According to r2SCAN+D3(BJ), InSbSe2Te (Cm) has a lattice parameter a of 7.038 Å, a b lattice parameter of 4.067 Å, a length of lattice vector c of 9.811 Å, a volumetric mass density of 6.174 g/cm3, an average nearest-neighbor distance of 2.832 Å and an average distance between Sb and its 6 nearest neighbours of 2.976 Å.
According to PBEsol, MgPb2Se3 (P-3m1) (-2.4% biaxial strain in the (0001) plane) has a lattice parameter a of 4.057 Å, a length of lattice vector c of 10.56 Å, a volumetric mass density of 7.455 g/cm3, an average nearest-neighbor distance of 2.882 Å, a minimum first-shell coordination distance d_min of Mg of 2.763 Å and a distance from Mg to its farthest first-shell neighbor of 2.763 Å.
According to r2SCAN, TiWSi4 (F222) has a lattice parameter a of 4.656 Å, a b lattice parameter of 8.262 Å, a length of lattice vector c of 8.519 Å, a volumetric mass density of 6.973 g/cm3 and an average nearest-neighbor distance of 2.501 Å.
According to r2SCAN, Nb8AsP7 (Cmm2) ((010) plane strained biaxially by +1.6%) has a lattice parameter a of 6.809 Å, a b lattice parameter of 6.637 Å, a length of lattice vector c of 11.66 Å, a volumetric mass density of 6.521 g/cm3, an average nearest-neighbor distance of 2.560 Å and a minimum first-shell coordination distance d_min of P of 2.549 Å.
At the r2SCAN level, marcasite-type FeSe2 (Pnnm) shows a lattice parameter a of 4.782 Å, a b lattice parameter of 5.759 Å, a length of lattice vector c of 3.583 Å, a volumetric mass density of 7.196 g/cm3, an average nearest-neighbor distance of 2.361 Å and a minimum first-shell coordination distance d_min of Fe of 2.361 Å. Measurements on FeSe2 (Pnnm) find a = 4.804, b = 5.784, c = 3.586 Å (diffraction, on the paper's own axes) and a density of 7.134 g/cm³ (300 K).
According to r2SCAN, AlHg3La (I4mm) ((001) plane strained biaxially by -1%) has a lattice parameter a of 4.586 Å, a length of lattice vector c of 11.38 Å, a volumetric mass density of 10.66 g/cm3, an average nearest-neighbor distance of 2.770 Å, a minimum first-shell coordination distance d_min of La of 3.451 Å and a distance from La to its farthest first-shell neighbor of 3.755 Å.
According to r2SCAN, BiAl2SbTe4 (P2/m) (at a pressure of 1 GPa) has a lattice parameter a of 7.119 Å, a b lattice parameter of 4.051 Å, a length of lattice vector c of 7.971 Å, a volumetric mass density of 6.739 g/cm3, an average nearest-neighbor distance of 2.932 Å and a minimum first-shell coordination distance d_min of Bi of 3.189 Å.
According to r2SCAN, InKO2 (R-3m) has a lattice parameter a of 3.310 Å, a length of lattice vector c of 18.31 Å, a volumetric mass density of 5.331 g/cm3 and an average nearest-neighbor distance of 2.344 Å.
At the r2SCAN level, SnSiGe2 (Pmm2) shows a lattice parameter a of 4.114 Å, a b lattice parameter of 4.134 Å, a length of lattice vector c of 5.858 Å, a volumetric mass density of 4.867 g/cm3, an average nearest-neighbor distance of 2.492 Å and a minimum first-shell coordination distance d_min of Si of 2.451 Å.
At the HSE06 level, InLiCs2Cl6 (P-3m1) (uniaxial strain ε = -0.75% along [1-100]) shows a lattice parameter a of 7.396 Å, a length of lattice vector c of 6.302 Å, a volumetric mass density of 3.322 g/cm3, an average nearest-neighbor distance of 2.763 Å, a minimum first-shell coordination distance d_min of Cl of 2.521 Å and a distance from Cl to its farthest first-shell neighbor of 2.588 Å.
According to r2SCAN, In2Ni3Se2 shandite has a lattice parameter a of 5.417 Å, a length of lattice vector c of 14.16 Å, a volumetric mass density of 7.801 g/cm3, an average nearest-neighbor distance of 2.411 Å, a minimum first-shell coordination distance d_min of Ni of 2.267 Å and a distance from Ni to its farthest first-shell neighbor of 2.267 Å. As measured, it has a = 5.416, c = 14.202 Å (powder X-ray diffraction).
At the r2SCAN level, RhNaTe2 (P-3m1) shows a lattice parameter a of 4.065 Å, a length of lattice vector c of 7.020 Å, a volumetric mass density of 6.301 g/cm3 and an average nearest-neighbor distance of 2.822 Å.